Computed values

Within r²SCAN, CrVO(PO₄) (space group C2/c, #15) is found to have a ΔEf of -2.45 eV/atom.
Zn3TeSe2O4 (space group P21) was studied in r²SCAN+rVV10, where its ΔEf equals -1.13 eV/atom.
Within r²SCAN, antifluorite Na₂O is found to have a ΔEf of -1.36 eV/atom. When it is measured, the formation enthalpy is -415.9 kJ/mol (298 K).
CoSnF₄ (space group P2₁/c, #14) was studied in r²SCAN+U+rVV10, where its ΔEf equals -2.38 eV/atom.
Within r²SCAN+rVV10, PrZrCl₇ (space group P2₁, #4) is found to have a ΔEf of -2.35 eV/atom.
Within r²SCAN+rVV10, Cu₂RuTe₃ (space group Cm, #8) is found to have a ΔEf of -0.19 eV/atom.
Within r²SCAN, Nd₂PdPb (space group C2/c, #15) is found to have a ΔEf of -0.81 eV/atom.
Na3PbTi2(CN2)6 (space group P-31m) was studied in r²SCAN, where its ΔEf equals -0.45 eV/atom.
Within r²SCAN, Sr3Tm2Si5 (space group Cmcm) is found to have a ΔEf of -0.59 eV/atom.
LaMn₃AlN₄ (space group P4/mmm, #123) was studied in r²SCAN, where its ΔEf equals -0.71 eV/atom.
Within r²SCAN, CaSc₅Mn₃ (space group P2/m, #10) is found to have a ΔEf of 0.09 eV/atom.
Sc₂TeO₆ (space group P4₂/mnm, #136) (non-spin-polarized) was studied in r²SCAN+rVV10, where its ΔEf equals -2.75 eV/atom.
CaIrO₃F (space group Pn3̄, #201) was studied in r²SCAN, where its ΔEf equals -2.07 eV/atom.
Within r²SCAN, W₃Sn₂ (space group P3̄m1, #164) is found to have a ΔEf of 0.07 eV/atom.
Within PBEsol, Pd₃Pb (space group Pm3̄m, #221) is found to have a ΔEf of -0.30 eV/atom. As measured, it has a formation enthalpy of -118.4 kJ/mol (high-temperature direct synthesis calorimetry).
Within r²SCAN+rVV10, IrWO5 (space group Pmmm) is found to have a ΔEf of -1.47 eV/atom.
Within r²SCAN, Mn2SiO5 (space group C2/c) is found to have a ΔEf of -2.38 eV/atom.
Within r²SCAN+rVV10, Ti2Ni3Bi3 (space group P3112) is found to have a ΔEf of -0.25 eV/atom.
Within PBEsol, Mg₂Pt₂H (space group Cmce, #64) is found to have a ΔEf of -0.64 eV/atom.
Within r²SCAN, Mg₃Fe₁₃V₈O₃₂ (space group C2/m, #12) is found to have a ΔEf of -2.16 eV/atom.
AgGeSb₂ (space group R3̄m, #166) was studied in r²SCAN+rVV10, where its ΔEf equals 0.20 eV/atom.
Y2NiSiO6 (space group P21/c) was studied in r²SCAN+U, where its ΔEf equals -3.16 eV/atom.
Within r²SCAN, La₃RuIn (space group Pnma, #62) is found to have a ΔEf of -0.47 eV/atom.
Within r²SCAN, Hf3Fe2CuSn3 (space group P-62m) is found to have a ΔEf of -0.21 eV/atom.